Calculated properties

When rhombohedral KS3Cl in #160 is calculated with PBEsol, the volume is 27.9 Å^3/atom. We ran MACE-MPA-0 (machine-learned potential) on CdHgPBr in Pmm2 and found that its volume is 31.0 Å^3/atom. We ran r2SCAN on CsLi3S2 in P-3m1 and found that its volume is 32.3 Å^3/atom. When ZrO2 (P21/c) is measured, the volume is 11.88 Å³/atom (diffraction). We ran SCAN on anatase-type zirconia in #141 and found that its volume is 14.3 Å^3/atom.